Simulation summary

formula & space group & case & method & remark & result & measured \\
\hline
Ag₂S₄SiSr & I222, orthorhombic & - & r2SCAN meta-GGA & - & average volume per atom 22 Å3/atom & - \\
Ni₃SiZr₂ & P6₃/mmc, hexagonal & (101̄2)-oriented surface, no spin & r2SCAN meta-GGA & - & work function Φ 3.3 eV & - \\
zinc-blende GaP & F-43m & (110) surface, slab: large & the study of adsorption in HSE06 (starting from r2SCAN's structures) & - & HSE06 adsorption energy of H₂O -0.87 eV & - \\
Gd₃O₃₆ScTa₁₂ & Cm, monoclinic & (130)-oriented surface & r2SCAN meta-GGA & - & surface energy per unit area 1.3 J m⁻² & - \\
CuO₉P₂Zn₃ & C2/m, monoclinic & (111̄)-oriented surface & r2SCAN meta-GGA & - & ionization energy 6.9 eV & - \\
Mg6Cu2In & Immm & (011) surface & r2SCAN meta-GGA & - & work function Φ 4.0 eV & - \\
As₄Ba₃Pt₂Zn₂ & C2/m, monoclinic & - & r2SCAN meta-GGA & - & magnetic moment 0.0 Bohr magnetons per atom & - \\
Co₆FeGa₅ & Cmmm, orthorhombic & (010)-oriented surface & r2SCAN meta-GGA & - & surface energy per unit area 1.5 J m⁻² & - \\
InOs₃₅Si₃₆Tb₁₈ & C2, monoclinic & - & r2SCAN meta-GGA & 4f moments left out & magnetic moment 0.0 Bohr magnetons per atom & - \\
příbramite (copper antimony diselenide) & Pnma, orthorhombic & - & r2SCAN+D4 & - & formation energy -0.2 eV/atom & formation enthalpy -98.49 kJ/mol (powder, 298 K, EMF) \\
InO₈P₂Y & I4̄m2, tetragonal & - & HSE06 hybrid DFT & - & average volume per atom 12 Å3/atom & - \\
B₂Mo₃ & P4/mbm, tetragonal & - & r2SCAN meta-GGA & - & adsorption energy of H₂O relative to that of NH₃ at the r²SCAN level 0.385 eV & - \\
B₂Co₉Ge₄ & I4̄2m, tetragonal & interstitial Cl (Clᵢ) & r2SCAN meta-GGA & - & relaxation volume Ω_rel of an interstitial chlorine atom 22.2 Å^3; M_tot(host cell + one Cl atom) − M_tot(host cell) 2.94 Bohr magnetons & - \\
Ba3Al2Ge3 & Pnma & (100) surface & r2SCAN meta-GGA & - & surface energy per unit area 0.4 J m⁻² & - \\
Ba₄F₆O & P4₂/nmc, tetragonal & - & HSE06 hybrid DFT & - & calculated energy gap 5.1 eV & - \\
Gd2BiO2 & I4/mmm & (101) surface & r2SCAN meta-GGA & - & H₂ adsorption energy ΔE_ads in the molecular state from r2SCAN -0.11 eV & - \\
F₁₃Hf₂Na₅ & C2/m, monoclinic & - & r2SCAN meta-GGA & - & average volume per atom 13 Å3/atom & volume 13.40 Å³/atom (293 K, diffraction) \\
Al₇Mg₆ & R3̄m, rhombohedral & (101̄7)-oriented surface & r2SCAN meta-GGA & - & work function Φ 3.8 eV & - \\
InNi₆Pr₁₂ & Im3̄, cubic & - & r2SCAN meta-GGA & - & mass density 6.89 g/cm³; decomposition energy ΔEd (compound minus competing phases) -11 meV per atom; Fermi-level density of states 0.85 per eV per atom & - \\
Li₇Mo₁₂S₁₆ & P1, triclinic & - & r2SCAN meta-GGA & - & mass density 4.82 g/cm³; decomposition energy ΔEd (compound minus competing phases) 4 meV per atom; cohesive energy of the solid 4.65 eV/atom; Fermi-level density of states 0.28 per eV per atom & - \\
PuAg2 & Immm & - & r2SCAN meta-GGA & - & average volume per atom 22 Å3/atom & - \\
α-arsenic monosulfide & - & N substituting for S (N_S) & the study of a defect (r2SCAN+rVV10, against HSE06's band edges) & - & defect formation energy E_f (EF at midgap, most favorable chemical potentials) 2.33 eV & - \\
BaCu₂S₄Si & P3₁21, trigonal & - & r2SCAN meta-GGA & no self-trapped carrier was found & self-trapping energy EST of a hole 0.00 eV & - \\
AuInZr₆ & Pm3̄, cubic & - & r2SCAN meta-GGA & - & average volume per atom 22 Å3/atom & - \\